formula & space group & system & theory & remark & calculated direct band gap [eV] & measured \\
\hline
boron nitride (BN) & #187 & isolated sheet, 2-layer stack & HSE06@PBE & - & 5.925 & BN (hexagonal layered, P63/mmc): smallest direct gap = 6.36 eV (film, 300 K, photocurrent excitation spectroscopy) \\
alpha-quartz GeO2 & P3221 & - & HSE06@PBE & - & 5.133 & band gap = 6.6 eV (hexagonal, quartz type) \\
Hf2ZrSSe5 & Cm & - & HSE06@PBE & - & 1.569 & - \\
(110) In1 N2 Sc1 surface & #123 & thickness t = 11.5 Å & DFT-HSE06 & doubtful: the step to a band edge, which was taken from another method's bands, may not hold here & 1.393 & - \\
(010) Ge5 Si1 surface & #44 & slab thickness 18.2 Å, H-passivated & HSE03 & - & 1.314 & - \\
bismuth oxyselenide (Bi2O2Se) & #139 & (101)-oriented surface, thickness t = 11.1 Å & GLLB-SC & - & 2.919 & - \\
(100) polar orthorhombic hafnium oxide surface & #29 & thickness t = 10.5 Å & PBE0@PBE & - & 6.669 & bulk HfO2 (phase not stated): smallest direct gap = 5.9 eV \\
(100) K1 Mg1 Sb1 surface & #129 & thickness t = 14.5 Å & HSE06@PBE & - & 1.556 & - \\
indium phosphide (InP) & - & (110) surface slab, thickness of about 8 Å, with substitution of the outermost P by N & DFT-PBE & - & 0.351 & - \\
(110) NaCl-type barium sulfide surface & - & thickness t = 6.7 Å & DFT-HSE06 & - & 2.017 & bulk BaS (NaCl type, Fm-3m): smallest direct gap = 3.94 eV (single crystal, 2 K, direct gap at X point) \\
zirconium disulfide (ZrS2) & #164 & isolated sheet, 1 ML & DFT-r2SCAN & - & 2.012 & - \\
scheelite-type BaWO4 & I41/a & (001) surface, 9.7 Å film & HSE06@PBE & - & 6.263 & - \\
α-As2Te3 & C2/m & - & HSE06@PBE & - & 0.903 & band gap = 1.0 eV (monoclinic, 0 K) \\
GeSiO4 & Cmmm & (010) surface, 12.4 Å film & HSEsol & - & 3.789 & - \\
(100) Li1 Sb1 Te2 surface & #113 & thickness t = 11.0 Å & DFT-HSE06 & doubtful: the cell's symmetry or starting geometry may have kept it from a lower structure & 0.940 & - \\
InAs & - & (110) film, about 9 Å thick, with P for the outermost As & DFT-PBE & - & 0.922 & - \\
(100) Al1 In2 Sb3 surface & #119 & thickness t = 9.1 Å & HSE06@PBE & - & 1.367 & - \\
(110) B1 scandium nitride surface & - & thickness t = 8.0 Å & DFT-r2SCAN & doubtful: the gap is so narrow that the bands may be crossed or inverted & 0.179 & bulk ScN (rock-salt, Fm-3m): smallest direct gap = 2.1 eV \\
(11-20) Mg1 O3 Zn2 surface & #156 & thickness t = 4.9 Å & HSEsol & - & 3.493 & Mg1 O3 Zn2 (alloy, P63mc): band gap = 3.99 eV (film, optical transmission) \\
Hf2 S6 Zr1 & #148 & isolated sheet, 1 ML & HSE06@PBE & - & 2.769 & - \\
Al1 Ga1 O3 & #161 & - & HSE06@PBE & - & 5.763 & Al1 Ga1 O3 (alloy, R-3c): band gap = 6.45 eV (film, XPS energy-loss onset) \\
(11-20) Al1 Ga1 N2 surface & #156 & thickness t = 9.5 Å & DFT-PBE & - & 2.217 & - \\
BiSbSe3 & R3m & sheet, 1 layer & DFT-HSE06 & - & 1.491 & - \\
Ga1 In1 N2 & - & (11-20) surface slab, thickness t ≈ 8 Å (ordered-cell indices) & DFT-PBEsol & - & 0.867 & - \\